Calculated properties

r2SCAN+rVV10 gives AgCuCdSnSe4 in #82 (remark: without LO-TO splitting) a highest phonon wavenumber at q = 0 (without LO–TO splitting) of 217 cm-1.

HSE06+SOC gives valence-band holes in olivine-type Ca2GeS4 a S (300 K, doping 1e+18 cm⁻³) of 626 uV/K, a S (300 K, doping 1e+19 cm⁻³) of 431 uV/K, a S (300 K, doping 1e+20 cm⁻³) of 251 uV/K and a S (300 K, doping 1e+21 cm⁻³) of 89 uV/K.

DFT (r2SCAN) gives SrPd2P2 in I4/mmm an electron–phonon mass-enhancement parameter λ of 0.53, a relative contribution of the three lowest phonon branches to λ of 44 %, a T_c of 1.2 K, a T_c^aniso of 1.6 K, a McMillan superconducting critical temperature of 1.4 K and a Tc (Allen-Dynes) of 1.4 K. Measurements on SrPd2P2 (I4/mmm) find an electron–phonon coupling constant of 0.42 (single crystal, by McMillan's formula) and a superconducting temperature of 0.7 K (by heat capacity, on a single crystal).

HSE06+SOC predicts that conduction-band electrons in ordered Mg0.5Zn0.5S in #26 has a peak τ-scaled power factor σS²/τ at room temperature of 2.0 ×10¹⁰ W/(m K² s), a peak τ-scaled power factor σS²/τ at 600 K of 5.5 ×10¹⁰ W/(m K² s) and a peak τ-scaled power factor σS²/τ at 900 K of 9.9 ×10¹⁰ W/(m K² s).

r2SCAN+U predicts that ZnMnF6 in R-3 has a mean force-constant self-term for Zn of 164 N/m, a mean force-constant self-term for Mn of 633 N/m and a mean force-constant self-term for F of 152 N/m.

HSE06+SOC gives valence-band holes in BaAg2GeSeS3 in #1 a S (300 K, doping 1e+18 cm⁻³) of 388 uV/K, a S (300 K, doping 1e+19 cm⁻³) of 199 uV/K and a S (300 K, doping 1e+20 cm⁻³) of 63 uV/K.

HSE06+SOC predicts that antifluorite magnesium silicide has an electrical conductivity per relaxation time σ/τ of the undoped material at room temperature of 9e-05 ×10¹⁸ per Ω m s, an electrical conductivity per relaxation time σ/τ of the undoped material at 600 K of 0.056 ×10¹⁸ per Ω m s and an electrical conductivity per relaxation time σ/τ of the undoped material at 900 K of 0.63 ×10¹⁸ per Ω m s.

r2SCAN+rVV10 predicts that CaYBiSe4 in #10 has a √⟨u²⟩ per Cartesian component for Ca at 0 K of 0.053 Å, a √⟨u²⟩ per Cartesian component for Y at 0 K of 0.041 Å, a √⟨u²⟩ per Cartesian component for Bi at 0 K of 0.036 Å and a √⟨u²⟩ per Cartesian component for Se at 0 K of 0.044 Å.